## Gd2Ni2In (Cmmm), (111) surface plane
r²SCAN results
electron work function: 3.52 eV

## M'-HoTaO4
HSE06 results
remark: 4f levels left out
calculated band-gap energy: 5.70 eV

## AgZn2GaS4 (I-42m)
DD-RSH-CAM with spin-orbit coupling results
calculated excess of the smallest direct bandgap over the fundamental bandgap at the DD-RSH-CAM level: 0.00 eV

## Nb2As4O15 (P2_1), (111) surface plane
r²SCAN results
surface energy γ: 0.67 J/m^2

## GdFeO3 (Pnma), (120) surface plane
r²SCAN results
surface energy γ: 1.41 J/m^2

## CaIn2O4 (Fd-3m)
G0W0 with spin-orbit coupling results
calculated band-gap energy: 4.10 eV
expt.: CaIn2O4 (orthorhombic, Pnma): band gap = 3.88 eV (powder, diffuse reflectance)

## LiSc2GaO (P4/mmm), (102) surface plane
r²SCAN results
surface energy γ: 1.62 J/m^2

## InGa3Sb4 (P-43m)
r²SCAN with spin-orbit coupling results
signed inversion gap at the r2SCAN level (positive if normal, negative if inverted): -0.03 eV